Computed values

We ran PET-OMat-S (machine-learned potential) on La2S2Te (Immm) and found that its formation energy is -1.99 eV/atom.

We ran r2SCAN meta-GGA on trigonal V2Se3 (vanadium selenide) (P-31c, trigonal) and found that its density of states within about 0.4 eV of the Fermi level is 0.616 states/eV per atom, its spin polarisation near the Fermi level is 98.70 % and its largest spin moment on one atom is 2.073 μB.

We ran r2SCAN meta-GGA on tetragonal MgB2GeN4 (I-42m, tetragonal) and found that its bulk modulus is 252 GPa.

When tetragonal RaCrS2 (radium chromium sulfide) (P4/nmm, tetragonal) (AFM, alternating (100) planes) is calculated with SCAN (remark: doubtful: it includes the strain energy of another functional's geometry), the energy relative to the ferromagnetic start is 3.37 meV per Cr atom.

When tetragonal BiFe2AlO6 (bismuth iron aluminum oxide) (P4/mmm, tetragonal) is calculated with optPBE-vdW, the density of states within about 0.2 eV of the Fermi level is 0.495 states/eV per atom, the spin polarisation near the Fermi level is -38.89 % and the largest spin moment on one atom is 2.508 μB.

When rhombohedral GaB4Sb3P2 (R3m, rhombohedral) is calculated with vdW-DF2, the density of states within about 0.2 eV of the Fermi level is 0.211 states/eV per atom.

When VHfS4 (I-4) is calculated with r2SCAN meta-GGA, the volume is 26.7 Å³/atom.

We ran r2SCAN meta-GGA on cubic Ti6ZnGa intermetallic (Pm-3, cubic) (under biaxial strain of +1.5% in the (001) plane) and found that its density of states within about 0.2 eV of the Fermi level is 0.801 states/eV per atom, its energy relative to the unstrained cell is 5.123 meV/atom and its mean in-plane stress, positive in tension is 3.779 GPa.

We ran WC on monoclinic FeCoPdNi intermetallic (P2/m, monoclinic) (under biaxial strain of +1% in the (001) plane) and found that its density of states within about 0.2 eV of the Fermi level is 0.940 states/eV per atom, its mean Fermi velocity is 3.130 10⁵ m/s, its spin polarisation near the Fermi level is -68.81 %, its largest spin moment on one atom is 2.919 μB, its energy relative to the unstrained cell is 3.390 meV/atom and its mean in-plane stress, positive in tension is 4.376 GPa.

When tetragonal Ba2SrSn2O7 (barium strontium tin oxide) (I4/mmm, tetragonal) (P = 10 GPa) is calculated with HSE06 hybrid DFT, the computed smallest direct gap is 4.992 eV.

We ran DFT-LDA on cubic CdTe (+4.5% [001]/[110] shear strain) and found that its computed band gap is 0.52 eV. Experiment gives unstrained CdTe (F-43m) a band gap of 1.56 eV (bulk).

We ran r2SCAN meta-GGA on rhombohedral β-CuCNS and found that its median energy of the optical transitions is 5.536 eV.

We ran SOGGA on monoclinic Ca2Ag2AlSn3 intermetallic (Cm, monoclinic) (P = 0.5 GPa) and found that its density of states within about 0.2 eV of the Fermi level is 0.389 states/eV per atom.

We ran AM05 on trigonal Co2AuCuSn4 intermetallic (P-3m1, trigonal) and found that its formation energy is -0.13 eV/atom.

When Mn2Hf2CSi2 (I4/mmm) is calculated with PET-OMat-S (machine-learned potential), the elastic constant C44 is 76.92 GPa, the Poisson's ratio (Hill average) is 0.255, the longitudinal speed of sound in a polycrystal is 5.692 km/s, the transverse speed of sound in a polycrystal is 3.264 km/s and the elastic Debye temperature is 451.1 K.

When orthorhombic Ag2SnSSe2 (Cmc21, orthorhombic) (+1.12% [010]/[100] shear strain) is calculated with B3PW91, the computed band gap is 1.25 eV.

When rhombohedral KPrS2 (potassium praseodymium sulfide) (R-3m, rhombohedral) is calculated with CHGNet 0.3.0 (machine-learned potential), the elastic constant C44 is 13.29 GPa, the Poisson's ratio (Hill average) is 0.319, the longitudinal speed of sound in a polycrystal is 3.650 km/s, the transverse speed of sound in a polycrystal is 1.883 km/s and the elastic Debye temperature is 204.8 K.

We ran GGA-PBEsol on triclinic Ti2TaMoC3 (titanium tantalum molybdenum carbide) (P-1, triclinic) (under biaxial strain of -0.5% in the (010) plane) and found that its volume is 11.4 Å³/atom.

When Lu3FeO6 (Cmc21) (on the lattice of La3FeO6) is calculated with GGA-PBEsol, the largest spin moment on one atom is 3.825 μB and the median energy of the optical transitions is 7.057 eV.

When trigonal PbMn2Cl6 (lead manganese chloride) (P-31m, trigonal) (uniaxial strain ε = +1% along [0001]) is calculated with GGA-PBEsol, the volume is 24.8 Å³/atom.

When orthorhombic CaZnO2 (calcium zinc oxide) (Pmmn, orthorhombic) (under biaxial strain of -1.2% in the (001) plane) is calculated with rigid-ion Morse (force field), the volume is 11.2 Å³/atom.

We ran LAK on trigonal Ga4NPAs2 (P3m1, trigonal) (P = 2 GPa) and found that its computed band gap is 0.00 eV.

When inverse Heusler Fe2CoGe is calculated with MS-B86bl (remark: doubtful: it includes the strain energy of another functional's geometry), the formation energy is -0.25 eV/atom.

When rhombohedral TiSe2 (titanium selenide) (R-3m, rhombohedral) is calculated with MS-PBEl, the computed band gap is 0.00 eV. When TiSe2 (P-3m1) is measured, the band gap is 0.07 eV.